DFT results

With r²SCAN, we obtain for monoclinic VPdPt₄ [C2/m] a lattice constant a of 4.762 Å, a lattice constant b of 8.326 Å, a lattice constant c of 4.738 Å, a density of 17.57 g/cm³, a mean distance to the nearest neighbour of 2.721 Å and a β of the conventional cell of 109.3 °.
With r²SCAN, we obtain for rhombohedral CuCrTe₂ [R3̄m] a lattice constant a of 4.049 Å, a lattice constant c of 23.25 Å, a density of 5.594 g/cm³, a mean distance to the nearest neighbour of 2.509 Å and a mean distance from Cr to its 6 nearest neighbours of 2.749 Å.
Calculations on a 2D form of SnZnS₂ (parallel-stacked bilayer with S in the hollow position) with r2SCAN+rVV10 yield a lattice constant a of 3.795 Å, a mean distance to the nearest neighbour of 2.429 Å, a height between the outermost atoms of 12.41 Å and a spacing of the two layers' centres of 7.841 Å.
With r2SCAN+D3(BJ), we obtain for a sheet of HfSSe (two layers, parallel, Se over S) a lattice constant a of 3.685 Å, a mean distance to the nearest neighbour of 2.579 Å, a height between the outermost atoms of 9.614 Å and a spacing of the two layers' centres of 6.630 Å.
Calculations on tetragonal Ga₂SSe₂ [I4₁md] with HSE yield a lattice constant a of 7.010 Å, a lattice constant c of 11.34 Å, a density of 3.927 g/cm³, a mean distance to the nearest neighbour of 2.305 Å and a mean distance from Ga to its 4 nearest neighbours of 2.399 Å.
With HSE, we obtain for Pb3SnSe4 [C2/m] a lattice constant a of 14.39 Å, a lattice constant b of 4.334 Å, a lattice constant c of 7.513 Å, a density of 7.604 g/cm³, a mean distance to the nearest neighbour of 3.043 Å and a β of the conventional cell of 100.1 °.
Calculations on alpha-USi₂ with GGA-PBEsol yield a lattice constant a of 3.849 Å, a lattice constant c of 13.98 Å, a density of 9.435 g/cm³, a mean distance to the nearest neighbour of 2.500 Å and a mean distance from U to its 12 nearest neighbours of 2.981 Å. Measurements on USi2 (I41/amd) find a = 3.922, c = 14.154 Å and a density of 8.98 g/cm³ (body-centred tetragonal, theoretical density).